Q: What does HSE06 give for monoclinic MgHgZn2Te3Se in Cm, No. 8?
A: The mixing enthalpy with respect to I-42m MgHgZn2Se4 and I-42m MgHgZn2Te4 is 8.316 meV atom⁻¹.

Task: estimate the PBEsol result for orthorhombic Nb2WGe6 in C222, No. 21.
Answer: calculated energy gap 0.00 eV

Q: What does PBEsol give for triclinic Hf3Zr3RuS in P1, No. 1?
A: The density of states within about 0.4 eV of the Fermi energy is 0.700 states/eV per atom and the mixing enthalpy with respect to P-1 Zr6RuS and P-1 Hf6RuS is 4.976 meV atom⁻¹.

Q: What does MS-B86bl give for a neutral La-site vacancy (V(La)) in hexagonal LaNi3Zn2 in P6/mmm, No. 191 (simulation box of 36 atoms)?
A: The density of states within about 0.4 eV of the Fermi energy is 0.520 states/eV per atom.

Task: estimate the OFR2 result for Pb incorporated on the In sublattice (Pb(In)) (6-fold site) in inverse spinel MgIn2O4 in Imma, No. 74 (1 in every 8 substituted) (remark: doubtful: it includes the strain energy of another functional's geometry).
Answer: ΔE_sub 2.54 eV

Task: estimate the r²SCAN+D3(BJ)-ATM result for a sheet of TaNbAgS4 in P3m1 (2 layers) (remark: doubtful).
Answer: work function 5.96 eV

Task: estimate the HSE12 result for the (010) surface of KCN in Cc (10.9 Å film).
Answer: electron affinity 0.56 eV

Task: estimate the r2SCAN result for a neutral Ni-site vacancy (V(Ni)) (7-fold site) in trigonal Hf2CoNi2Si4 in P3m1, No. 156 (simulation box of 36 atoms).
Answer: mean radial shift ⟨Δr⟩ of the defect's first neighbours (negative if inward) -0.163 Å and largest atomic shift in the host crystal 0.534 Å

Q: What does PBEsol give for the (0001) surface of Mg2In7 in P-31m (14.4 Å film)?
A: The specific surface energy is 0.50 J m⁻².

Q: What does HSEsol give for a (100)-oriented surface of tetragonal GaAl4N5 in I-4, No. 82 (13.9 Å thick)?
A: The calculated lowest direct band-gap energy E_dir is 2.059 eV.

Q: What does HSE06 give for the (010) surface of GaAl4As2Sb3 in Cm (4.2 Å film)?
A: The electron affinity is 3.55 eV.

Task: estimate the r2SCAN result for a (110)-oriented surface of monoclinic PbSnO3 in C2/m, No. 12 (12.7 Å thick).
Answer: average nearest-neighbor distance 2.073 Å, film thickness measured between the outermost atomic centers 12.58 Å and shortest interatomic contact 1.913 Å

Q: What does r2SCAN give for a (110)-oriented surface of cubic FeCoAl2 in Fm-3m, No. 225 (6.0 Å thick)?
A: The net spin moment is 0.73 μB/atom.

Q: What does r²SCAN+rVV10 give for a neutral native Nb interstitial (Nb(i)) in hexagonal TaNb2MoS8 in P-6m2, No. 187 (simulation box of 48 atoms) (remark: doubtful: the cell isn't fully relaxed)?
A: The density of states within about 0.4 eV of the Fermi energy is 0.264 states/eV per atom, the spin polarization near EF is -17.04 %, the net spin magnetic moment per cell is 3.365 Bohr magnetons and the largest on-site spin moment is 0.505 Bohr magnetons.

Task: estimate the WC result for a neutral Sc-on-Te antisite defect (Sc(Te)) in trigonal Sc6RhTe2 in P31m, No. 157 (simulation box of 27 atoms).
Answer: density of states within about 0.4 eV of the Fermi energy 1.044 states/eV per atom

Q: What does PBEsol give for Hg substituting for Zn (site 2 of 5) in CaYZn10 in Pmmm (1 in 20)?
A: The density of states within about 0.4 eV of the Fermi energy is 0.325 states/eV per atom.

Task: estimate the r2SCAN result for a (001)-oriented slab of Li2CuSn2 (t ≈ 10 Å, outermost Li atoms replaced with Zn) (remark: doubtful).
Answer: density of states within about 0.2 eV of the Fermi energy 0.473 states/eV per atom

Q: What does r2SCAN give for a neutral Hf-on-Ti antisite defect (Hf(Ti)) in monoclinic HfTiMo2N4 in C2/m, No. 12 (relative to the pure elements, supercell of 32 atoms)?
A: The formation energy is 0.74 eV.

Q: What does r2SCAN give for the (100) surface of BaGaAl in P4/nmm (4.4 Å film)?
A: The average nearest-neighbor distance is 2.797 Å, the film thickness measured between the outermost atomic centers is 2.757 Å and the shortest interatomic contact is 2.563 Å.

Task: estimate the HSE06 result for O substituting for Cl in K4HClBr2 in P2/m (1 in 4).
Answer: calculated max. energy gap near EF 2.488 eV, calculated HOMO-LUMO gap 2.316 eV and net spin magnetic moment per cell 1 Bohr magnetons

Task: estimate the PBEsol result for V substituting for Rh in Rh in Fm-3m (6.25% V).
Answer: density of states within about 0.4 eV of the Fermi energy 1.242 states/eV per atom

Q: What does PBEsol+DMFT give for monoclinic Co4Pd3Pt in Cm, No. 8?
A: The maximum dynamically screened moment of a d shell in the paramagnetic state is 1.565 Bohr magnetons, the maximum instantaneous local moment of a d shell is 1.877 Bohr magnetons and the effective mass enhancement is 3.956.

Task: estimate the HSE06 result for a (010)-oriented surface of orthorhombic Nb3Pd in Cmmm, No. 65 (8.7 Å thick).
Answer: density of states within about 0.2 eV of the Fermi energy 0.823 states/eV per atom

Task: estimate the LC-ωPBE result for hexagonal AgAlO2 in P63/mmc, No. 194.
Answer: calculated max. energy gap near EF 8.453 eV and calculated HOMO-LUMO gap 8.453 eV
In the lab, AgAlO2 (Pna21) shows a band gap of 2.8 eV (powder).

Task: estimate the r2SCAN result for monoclinic Y3Sc2GaSe6 in Cm, No. 8.
Answer: crystal density 5.392 g cm⁻³, average nearest-neighbor distance 2.782 Å, lattice parameter a 6.846 Å, b 11.85 Å, unit-cell parameter c 7.207 Å and lattice parameter β (conventional cell) 108.5 deg

Task: estimate the N12 result for Pb incorporated on the Ga sublattice (Pb(Ga)) (site 2 of 3) in orthorhombic Mg2NiGa8 in Cmmm, No. 65 (1 in every 24 substituted).
Answer: density of states within about 0.4 eV of the Fermi energy 0.377 states/eV per atom

Q: What does EV93 give for a (100)-oriented surface of orthorhombic WV2IrO8 in Imm2, No. 44 (9.8 Å thick)?
A: The density of states within about 0.2 eV of the Fermi energy is 0.193 states/eV per atom, the spin polarization near EF is 0.59 % and the largest on-site spin moment is 1.635 Bohr magnetons.

Task: estimate the r2SCAN result for Ca substituting for Rh in Ti2Rh in I4/mmm (1 in 9).
Answer: density of states within about 0.4 eV of the Fermi energy 0.733 states/eV per atom

Q: What does PBEsol give for a neutral O-site vacancy (V(O)) in orthorhombic Cd2OS in Cmc21, No. 36 (simulation box of 32 atoms)?
A: The density of states within about 0.4 eV of the Fermi energy is 0.011 states/eV per atom.

Task: estimate the r²SCAN+SOC result for Ru incorporated on the Si sublattice (Ru(Si)) in hexagonal Hf5Si3 in P63/mcm, No. 193 (1 in every 12 substituted).
Answer: density of states within about 0.4 eV of the Fermi energy 0.557 states/eV per atom

Q: What does PBEsol give for a neutral Ca-site vacancy (V(Ca)) (site 2 of 2) in monoclinic SrCa4S5 in C2/m, No. 12 (simulation box of 30 atoms) (remark: doubtful: the moment doesn't fit the electron count, so bands are partly filled on this k-mesh)?
A: The calculated max. energy gap near EF is 2.332 eV and the calculated HOMO-LUMO gap is 0.000 eV.

Q: What does PBEsol+D3 give for triclinic BiI2Br in P1, No. 1 (remark: doubtful: it includes the strain energy of another functional's geometry)?
A: The formation energy per atom is -0.86 eV atom⁻¹.